Calculated properties

Co (Fm-3m) / DFT (PBE) / second-order elastic constant C12: 175.5 GPa / second-order elastic constant C44: 146.9 GPa / largest single-site spin moment (m_max): 1.735 μ_B / ν (Hill average): 0.293 / polycrystalline longitudinal sound velocity: 6.316 km/s / transverse acoustic velocity v_T in polycrystalline form: 3.416 km/s; vs experiment: C12 = 160 GPa (298 K), C44 = 92 GPa (298 K), Poisson's ratio = 0.337 (β (fcc), 298 K); Co (P63/mmc): longitudinal speed of sound = 5.73 km/s (298 K), transverse speed of sound = 3.04 km/s (polycrystal); Co (cubic close-packed (fcc), nanocrystalline, Fm-3m): ordered moment = 1.8 μB (film, 21.6 nm, for Co, 300 K, SQUID magnetometry)
HgI (F4̄3m, #216) / r²SCAN+D3(BJ) / density of electronic states g(E) within roughly 0.2 eV on either side of the Fermi level: 0.818 states/eV per atom / Fermi-surface average of v_F: 3.623 10⁵ m/s / energy difference ΔE with respect to the I4/mmm phase: 405.1 meV/atom
La2RuAlO6 (P4/mmm) / DFT (PBEsol) / formation energy from the elements: -2.76 eV/atom
NaTlCrO3 (Pna21) / PBE+U / largest single-site spin moment (m_max): 2.080 μ_B
ScBiAl₂O₆ (R3, #146) / PET-OMat-S (machine-learned potential) / V/N: 10.7 Å³ per atom
SnCl₄ (P2/c, #13), (001)-plane biaxial strain: +2.4%, cell clamped out of plane / SevenNet-l3i5+D3(BJ) (machine-learned potential) / strain-induced change in total energy: 2.299 meV/atom / mean biaxial stress (tension positive): 0.506 GPa
Fe₂Co₃Ni₃ (Pmmm, #47), (001)-plane biaxial strain: +4.5%, cell clamped out of plane / DFT (PBEsol) / nearest-neighbor distance averaged over all atoms: 2.503 Å / minimum first-shell coordination distance d_min of Fe: 2.500 Å / longest Fe–X distance (X = first-shell neighbor): 2.581 Å
AlBNP (P3m1, #156), cell parameters taken from GaBNP / DFT (PBE) / lowest zone-center optical phonon frequency (negative if imaginary): 187.1 cm-1
LaY3O6 (Cm), -0.8% uniaxial strain along [001] / DFT (PBEsol) / theoretical E_g (direct): 4.174 eV
Ba₂SrTi₃O₉ (Cmmm, #65), under uniaxial strain of +2.4% in the [100] direction / DFT (r2SCAN) / longest Ba–X distance (X = first-shell neighbor): 2.877 Å / mean transverse strain ε_trans: -0.513 %
PtNiCu₂Al₄ (Pmmm, #47), +1% biaxial strain parallel to (001) / DFT (r2SCAN) / density of electronic states g(E) within roughly 0.2 eV on either side of the Fermi level: 0.228 states/eV per atom / strain-induced change in total energy: 0.964 meV/atom / mean biaxial stress (tension positive): 1.241 GPa
MnCoNiAl (P4mm), +0.75% shear strain between [110] and [001] / DFT (PBE) / magnetic moment per atom: 1.14 μB/atom; vs experiment: unstrained MnCoNiAl (alloy, Pm-3m): saturation moment per atom = 1.175 μB (5 K, magnetisation isotherm to 50 kOe)
Ce₂HfO₆ (I4/mmm, #139) / DFT (PBEsol) / V/N: 12.2 Å³ per atom
Zn₃Bi₂S₂Cl₈ (C2/m, #12) / r²SCAN+D3(BJ) / theoretical E_g (direct): 3.192 eV
RuCoSi₄ (R3̄m, #166) / PET-OMat-S (machine-learned potential) / isotropic shear modulus μ (Hill approximation): 44.65 GPa / VRH Young's modulus: 122.5 GPa / second-order elastic constant C11: 202.6 GPa / second-order elastic constant C12: 118.3 GPa / second-order elastic constant C13: 143.8 GPa / second-order elastic constant C33: 221.4 GPa
TaSbO₅ (P2/m, #10) / PBE+U / effective mass of electrons: 0.35 mₑ
InAlO₃ (R32, #155) / GW (G₀W₀@PBE) / theoretical E_g (direct): 4.618 eV
MgCdSnGeO₆ (R3, #146), under uniaxial strain of +2% in the [11̄00] direction / DFT (PBEsol) / mean transverse strain ε_trans: -0.600 %
SnSiSSe₃ (P3m1, #156) / DFT (PBE) / effective mass of electrons: 0.38 mₑ
CaSrTi2O6 (Pmm2), on the lattice of CaSrHf2O6 / PBE0+D3(BJ) / theoretical band-gap energy: 4.37 eV
Cu₄OS (P4̄3m, #215) / DFT (PBEsol) / unit-cell parameter a: 4.541 Å / density: 5.361 g cm⁻³ / nearest-neighbor distance averaged over all atoms: 1.880 Å / minimum first-shell coordination distance d_min of S: 2.096 Å / longest S–X distance (X = first-shell neighbor): 2.096 Å
NaScZr₂O₆ (I4̄2m, #121) / SevenNet-l3i5 (machine-learned potential) / V/N: 13.0 Å³ per atom
TiNbRh₄Al₂ (Pmm2, #25) / DFT (LDA) / density of electronic states g(E) within roughly 0.2 eV on either side of the Fermi level: 0.722 states/eV per atom
TiNbN₂ (P4/mmm, #123) / DFT (PBE) (remark: doubtful) / Fermi-surface average of v_F: 7.785 10⁵ m/s